CaCdF<sub>4</sub> [Cmmm] / PBE0 / computed energy gap: 7.4 eV
Fe<sub>3</sub>CoB<sub>4</sub> [Imm2], uniaxial strain ∥ [100]: +0.5% / DFT-PBE / computed energy gap: 0.0 eV
In<sub>2</sub>GaAlS<sub>6</sub> [R3] / HSE06@PBE / computed energy gap: 1.6 eV
FeBr<sub>3</sub> (ferric bromide) [R-3], ε<sub>biax</sub> = +2.4% in the (0001) plane / DFT (LDA) / computed energy gap: 0.3 eV
CoAs (cobalt arsenide) [P6<sub>3</sub>mc] / WC / computed energy gap: 0.0 eV; vs measured: CoAs (Pnma): band gap 0 eV (a metal, no gap)
HfTi<sub>3</sub>O<sub>8</sub> [C2/m], ε<sub>biax</sub> = +3% in the (100) plane / GFN1-xTB (tight binding) / computed energy gap: 1.3 eV
CuInSSe [Pmm2] / HSE03 / computed energy gap: 0.7 eV; vs measured: CuInSSe (alloy, I-42d): band gap 1.2 eV
Mo3ReS8 [Pmm2], +1% uniaxial strain along [100] / PBE+D3(BJ) / computed energy gap: 0.0 eV
AuInSn [Cm] / PBE+D3(BJ)+SOC / computed energy gap: 0.0 eV
BaPbZr<sub>2</sub>O<sub>6</sub> [P4/mmm], 9 GPa / HSE06@PBE / computed energy gap: 5.0 eV
CuTiF<sub>6</sub> (copper(II) hexafluorotitanate) [P-1], lattice fixed to that of CuSnF<sub>6</sub> / HSEsol / computed energy gap: 4.1 eV
NaScMn<sub>4</sub>As<sub>4</sub> [C2/m], ε<sub>biax</sub> = -1% in the (010) plane / DFT-PBE / computed energy gap: 0.0 eV
Hf<sub>3</sub>ZrO<sub>8</sub> [Cmmm], 7.5 GPa / LAK / computed energy gap: 4.2 eV
dolomite-type SrB<sub>2</sub>SnO<sub>6</sub>, ε<sub>biax</sub> = +2% in the (0001) plane / HSE06@PBE / computed energy gap: 5.2 eV
NbMoSe4 [Pmma], at 2 GPa / optB86b-vdW / computed energy gap: 0.0 eV
Ag2InScO4 [P-3m1], -1% biaxial strain in the (0001) plane / HSEsol / computed energy gap: 2.1 eV